DFT results

Crystal  Space group  Case  Theory  Remark  Result  lab value
Al5Ga2InN8  Cm  -  DFT (PBEsol)  -  average bond length from In to its 4 closest atoms 2.096 Å; average bond length from Al to its 4 closest atoms 1.905 Å  -
ordered Ge0.5Si2.5N4  I-4  neutral vacant nitrogen site (next to 1 Ge and 2 Si), 28-atom cell, from the pure elements  RPBE  doubtful: it includes the strain energy of another functional's geometry  energy of formation 3.44 eV  -
S4SnTi  P2/m  -  DFT (LDA)  doubtful: it includes the strain energy of another functional's geometry  formation energy per atom -0.91 eV atom⁻¹  -
Sc3C2F  P-3m1  (11-20) surface, 6.6 Å film  DFT (PBEsol)  -  electron affinity χ 2.54 eV  -
ordered Sc0.25Al0.75N  Pm-3m  -  DFT (PBEsol)  -  formation energy per atom -1.39 eV atom⁻¹  -
GaN6Sc5  P-3m1  neutral vacant scandium site (site 3 of 3), 48-atom cell, from the pure elements  r2SCAN+D3(BJ)-ATM  doubtful: it includes the strain energy of another functional's geometry  energy of formation 10.61 eV  -
Co2NiSi6  Immm  (100) face, 3.8 Å film  DFT (PBEsol)  -  γ_surf 1.80 J m-2  -
ordered Zr0.5Ti0.5O2  I-4m2  (100) face, 7.7 Å film  DFT (PBEsol)  -  VBM depth below vacuum 6.85 eV  -
AgCu3Ta2  P3m1  tungsten-on-tantalum substitution (next to 3 Ag, 3 Cu and 6 Ta), 25% W  DFT (PBEsol)  -  DOS within ~0.4 eV of E_F 0.560 states/eV per atom  -
As3N5  Imm2  -  SevenNet-0 (machine-learned potential)  -  Hill-averaged shear modulus G_H 54.27 GPa; isotropic Young's modulus in the Voigt–Reuss–Hill (VRH) scheme 129.1 GPa; Γ-point frequency of the computational cell's topmost phonon branch 882.8 cm⁻¹; Hill-averaged Poisson ratio 0.190; polycrystalline longitudinal sound velocity 5.275 km s⁻¹; shear sound speed (polycrystalline) 3.265 km s⁻¹  -
NiPtSi  F-43m  -  MACE-MPA-0 (machine-learned potential)  -  formation energy per atom -0.61 eV atom⁻¹  -
B2 LuAu  Pm-3m  (110) surface, 5.0 Å film  WC  -  DOS within ~0.2 eV of E_F 0.609 states/eV per atom  -
Ag9InGaBi  P3  neutral Ag vacancy (next to 8 Ag, 1 Bi, 1 Ga and 2 In), 36-atom cell  r2SCAN+D4  -  DOS within ~0.4 eV of E_F 0.309 states/eV per atom  -
AlN  F-43m  neutral Al vacancy, 54-atom cell  r2SCAN+D4  -  total spin magnetic moment of the cell 3 μ_B; maximum local spin moment 0.479 μ_B  -
Cd3SSe2  Cmc2_1  (010) face, 11.0 Å film  DFT (r2SCAN)  -  electron affinity χ 4.38 eV  -
fcc La  Fm-3m  (001) surface, 15.4 Å film  DFT (LDA)  doubtful: it includes the strain energy of another functional's geometry  γ_surf 0.85 J m-2  -
Pb2SeTe  P4mm  (110) surface, 9.5 Å film  DFT (PBEsol)  -  γ_surf 0.25 J m-2  -
HfSi4Ti2Zr  Pm  -  PET-OMat-S (machine-learned potential)  -  Hill-averaged shear modulus G_H 90.43 GPa; isotropic Young's modulus in the Voigt–Reuss–Hill (VRH) scheme 224.6 GPa  -
rock-salt ZrN  Fm-3m  (001) surface, 4.6 Å film  DFT (LDA)  -  DOS within ~0.2 eV of E_F 0.494 states/eV per atom  -
Sb2SSeTe  -  sheet  MS2  doubtful  VBM depth below vacuum 5.18 eV  -
ordered In0.25Ga0.75N  P6_3mc  neutral gallium interstitial, 48-atom cell, from the pure elements  DFT (r2SCAN)  -  energy of formation 6.94 eV  -
Al2CoRu  Fm-3m  -  DFT (r2SCAN)  doubtful  DOS within ~0.4 eV of E_F 0.422 states/eV per atom  -
TiHfCN  R3m  (11-20) surface, 6.3 Å film  DFT (PBE)  -  DOS within ~0.2 eV of E_F 0.418 states/eV per atom  -
As2Ga5P2Sb  Cm  -  DFT (PBE)  -  unit-cell parameter a 7.034 Å; b-axis lattice constant 4.063 Å; unit-cell parameter c 16.79 Å  -
HfPtSi  Pnma  (001) surface, 15.0 Å film  r2SCAN+D3(BJ)-ATM  doubtful: it includes the strain energy of another functional's geometry  γ_surf 2.74 J m-2  -
tetradymite-type Sb2SeTe2  -  sheet, 1 layer  hybrid DFT (HSE06)  -  VBM depth below vacuum 5.13 eV  -
InSe  Pnnm  (010) face, 11.1 Å film  HSEsol  -  computed bandgap 0.00 eV  bulk InSe (R3m): band gap 1.35 eV (at an unstated temperature, from exciton peaks in transmission)
Al4CuRu  I422  (100) face, 5.9 Å film  DFT (PBEsol)  -  average nearest-neighbor distance ⟨d_NN⟩ 2.477 Å; slab thickness between the outermost nuclei 4.651 Å; smallest interatomic separation 2.461 Å  -
AgSe2Sn  R-3m  neutral antisite silver on the tin sublattice, 28-atom cell, from the pure elements  WC  doubtful: it includes the strain energy of another functional's geometry  energy of formation 1.61 eV  -
ordered Ta0.5Nb0.5C  P-6m2  (11-20) face, 11.0 Å film  DFT (r2SCAN)  -  work function 3.87 eV  -
NiCu2  I4/mmm  -  DFT (PBEsol)  -  formation energy per atom 0.02 eV atom⁻¹  -
CsCl-type CuY  -  (110) face, 12.1 Å film  DFT (PBE)  -  computed bandgap 0.00 eV  bulk CuY (B2 (CsCl type), Pm-3m): band gap 0 eV (a metal, no gap)